{"compound": "TiAl", "space_group": "C2/m", "system": "(010) surface, 13.2 Å film", "method": "DFT-r2SCAN", "vacuum work function [eV]": 3.44}
{"compound": "InCu₃O₂", "space_group": "R3̄m, no. 166", "system": "(0001) slab, 9.7 Å slab", "method": "DFT-PBEsol", "vacuum work function [eV]": 4.66}
{"compound": "HfZrTaS6", "space_group": "Cm", "system": "sheet, 1 layer", "method": "PBE+D3(BJ)", "vacuum work function [eV]": 5.24}
{"compound": "Pd4Se", "space_group": "P-421c", "system": "(001) surface, 11.3 Å film", "method": "DFT-r2SCAN", "vacuum work function [eV]": 4.72}
{"compound": "TiSTe", "space_group": "P3m1", "system": "sheet, 3 layers", "method": "r2SCAN+D3(BJ)", "remark": "doubtful", "vacuum work function [eV]": 5.17}
{"compound": "Ta₂PdSe₆", "space_group": "C2/m, no. 12", "system": "nanosheet, 2L", "method": "rev-vdW-DF2", "vacuum work function [eV]": 5.29}
{"compound": "PdNiAgIn₂", "space_group": "P3m1, no. 156", "system": "(112̄0) slab, 4.4 Å slab", "method": "PW91", "vacuum work function [eV]": 4.14}
{"compound": "ZrTiSi₄", "space_group": "Amm2, no. 38", "system": "(010) slab, 3.6 Å slab", "method": "DFT-PBE", "vacuum work function [eV]": 4.52}
{"compound": "NbRh", "system": "film with its surfaces parallel to the (110) planes, t ≈ 8 Å, outermost Rh atoms replaced with Cu", "method": "DFT (LDA)", "vacuum work function [eV]": 4.30}
{"compound": "Ta₂BP", "space_group": "R3̄m, no. 166", "system": "(112̄0) slab, 8.3 Å slab", "method": "DFT-PBEsol", "vacuum work function [eV]": 4.48}
{"compound": "ZrTa₂C₃", "space_group": "Immm, no. 71", "system": "(001) slab, 9.6 Å slab", "method": "DFT-r2SCAN", "vacuum work function [eV]": 4.33}
{"compound": "CuAl2-type AgIn₂", "system": "(101) slab, 8.7 Å slab", "method": "DFT-PBEsol", "vacuum work function [eV]": 4.07}
{"compound": "orthorhombic tungsten(IV) telluride", "system": "nanosheet, 1L", "observed": "WTe2 (Pmn21): work function = 4.9 eV ((001) face, laser ARPES)", "method": "DFT-PBEsol", "vacuum work function [eV]": 4.34}
{"compound": "EuGe2-type calcium disilicide", "system": "(112̄0) slab, 3.9 Å slab", "method": "DFT-PBE", "vacuum work function [eV]": 4.17}
{"compound": "D023 hafnium trialuminide", "space_group": "I4/mmm, no. 139", "system": "(100) slab, 6.0 Å slab", "method": "r2SCAN+rVV10", "vacuum work function [eV]": 4.47}
{"compound": "manganese monophosphide", "system": "film with its surfaces parallel to the (100) planes, ca. 8 Å thick", "method": "DFT-HSE06", "remark": "doubtful: this k-mesh is coarse for a metal", "vacuum work function [eV]": 4.93}
{"compound": "NiCu5", "space_group": "C2/m", "system": "(100) surface, 4.1 Å film", "method": "DFT (LDA)", "remark": "doubtful", "vacuum work function [eV]": 5.18}
{"compound": "TaGeSi", "space_group": "P3212", "system": "(0001) surface, 8.9 Å film", "method": "DFT-PBE", "vacuum work function [eV]": 4.49}
{"compound": "marcasite-type ruthenium diarsenide", "system": "(100) slab, 13.7 Å slab", "method": "DFT-r2SCAN", "vacuum work function [eV]": 4.90}
{"compound": "CoNiSi₄", "space_group": "C2/m, no. 12", "system": "(001) slab, 6.4 Å slab", "method": "DFT (LDA)", "vacuum work function [eV]": 5.09}
{"compound": "Ti₂Te₂P", "system": "boron dopant on a phosphorus site in a sheet, 14.3% B substitution", "method": "DFT (LDA)", "vacuum work function [eV]": 5.23}
{"compound": "TaP₄", "space_group": "C2/c, no. 15", "system": "(001) slab, 11.1 Å slab", "method": "DFT-PBE", "vacuum work function [eV]": 5.09}
{"compound": "calcium subnitride", "space_group": "R3̄m, no. 166", "system": "(112̄0) slab, 5.3 Å slab", "observed": "Ca2N (R-3m): work function = 2.6 eV (photoemission)", "method": "DFT-PBE", "vacuum work function [eV]": 2.36}
{"compound": "hexagonal WC", "space_group": "P-6m2", "system": "(11-20) surface, 8.8 Å film", "observed": "WC (P-6m2): work function = 4.3 eV (approximate value)", "method": "PW91", "vacuum work function [eV]": 4.71}